Calculated properties

| crystal | space group | case | method | remark | result | expt. |
|---|---|---|---|---|---|---|
| YCuCoP2 | I-4m2 | - | DFT-PBE | without LO-TO splitting | top optical phonon 364 cm⁻¹ | - |
| Sb6SSe2Te6 | Cm | freestanding sheet, 1 ML | r2SCAN+D3(BJ) | doubtful | electron affinity 4.05 eV | - |
| Sr5Sb2PO12 | P-1 | - | TPSS | doubtful: it includes the strain energy of another functional's geometry | energy of formation -2.23 eV per atom | - |
| Sn2S3Se | P3m1 | neutral Se vacancy, 24-atom cell, from the pure elements | PBE+D3(BJ) | - | defect formation energy 1.42 eV | - |
| SiGeN2O | Cc | - | DFT-PBEsol | - | volume 12.9 Å³ per atom | - |
| HfZrTiGeO8 | Pmmm | - | WC | doubtful: the cell and its end members may not have kept one structure | energy of mixing from Hf2TiGeO8 and Zr2TiGeO8 in the Pmmm structure 0.246 meV/atom | - |
| wurtzite CuCl | P63mc | - | DFT-PBE | - | volume 20.1 Å³ per atom | volume 21.25 Å³/atom (diffraction) |
| CoNiGeSi | Pmm2 | - | PET-OMat-S (machine-learned potential) | doubtful: it relaxed to a cell whose proportions differ from the given one's by over 8% | bulk modulus 164 GPa | - |
| YGa2AlN4 | Cmm2 | - | MACE-MPA-0+D3(BJ) (machine-learned potential) | - | shear modulus (Hill average) 51.53 GPa; Young's modulus (Hill average) 138.6 GPa; highest zone-centre vibration of the computed cell 687.3 cm⁻¹; Poisson's ratio (Hill average) 0.345; longitudinal speed of sound in a polycrystal 6.499 km/s; transverse speed of sound in a polycrystal 3.162 km/s | - |
| cuprite red copper oxide | - | (111) surface, film 5.0 angstroms in thickness | vdW-DF-cx | - | electron affinity 4.64 eV | Cu2O (cuprite, Pn-3m): electron affinity 3.3 eV (approximate) |
| In2GaP3 | P3m1 | lead-on-indium substitution (site 2 of 2), 1 out of 8 | DFT-PBE | - | theoretical gap between filled and empty levels 0.000 eV | - |
| MgNiO2 | P4/mmm | - | rigid-ion Morse (force field) | - | volume 9.4 Å³ per atom | - |
| WGeSi | Ibam | (100) surface, film 4.0 angstroms in thickness | DFT (LDA) | doubtful: it includes the strain energy of another functional's geometry | surface energy 2.02 J/m² | - |
| Rb2LiInCl6 | Fm-3m | - | DFT-PBEsol | - | static permittivity 13.0 | - |
| Ga2NP | R3m | neutral interstitial hydrogen atom, relative to the pure elements, supercell of 28 atoms | PBEsol+D3 | doubtful: it includes the strain energy of another functional's geometry | defect formation energy -0.08 eV | - |
| Ru2N | R-3m | (11-20) surface, film 6.9 angstroms in thickness | DFT-PBE | - | mean distance to the nearest neighbour 1.885 Å; distance between the film's outermost nuclei 7.615 Å; shortest distance between two atoms 1.820 Å | - |
| Co | Fm-3m | (110) surface, 20.0 Å film | DFT-PBE | - | density of states at the Fermi level 1.180 states/eV per atom; spin polarisation near the Fermi level -74.27 %; largest spin moment on one atom 1.885 μB | - |
| ZrTiO4 | I41/a | - | DFT-r2SCAN | doubtful: it includes the strain energy of another functional's geometry | energy of mixing from ZrO2 and TiO2 in the P42/nmc structure -59.58 meV/atom | - |
| HfCoNiSi2 | I-4m2 | (100) surface, film 3.7 angstroms in thickness | DFT-PBEsol | doubtful: the cells may differ in a second way, such as a distortion that only some of them made, so their differences needn't come from the stated change | density of states within about 0.2 eV of the Fermi level 0.568 states/eV per atom | - |
| ThCr2Si2-type SrCo2P2 | - | (101) surface, film 10.6 angstroms in thickness | DFT (LDA) | - | work function 4.64 eV | - |
| Ge3Si | R3m | (11-20) surface, 12.0 Å film, hydrogen-capped | DFT (LDA) | - | theoretical smallest direct gap 0.824 eV | - |
| stishovite (SiO2) | P42/mnm | (001) surface, 5.3 Å film | DFT-r2SCAN | - | electron affinity 3.11 eV | SiO2 (amorphous): electron affinity 0.9 eV (300 K, approximate) |
| Zn4Se3Te | P3m1 | Cl substituting for Se (site 1 of 3), 16.7% Cl | r2SCAN+D3(BJ) | doubtful | net spin moment of the cell 0.225 μB; largest spin moment on one atom 0.076 μB | - |
| PtS2 | - | Al substituting for Pt in a sheet, 25% Al | DFT-HSE06 | - | theoretical widest gap near the Fermi level 1.952 eV; theoretical gap between filled and empty levels 0.000 eV; largest spin moment on one atom 0.107 μB | - |